How well do first-principles methods describe Te5O4F22 (I41/a)?

Volume
- calculated, DFT (r2SCAN): 15.22 Å³/atom
- calculated, r2SCAN+rVV10: 14.04 Å³/atom
- measured: 15.81 Å³/atom (diffraction)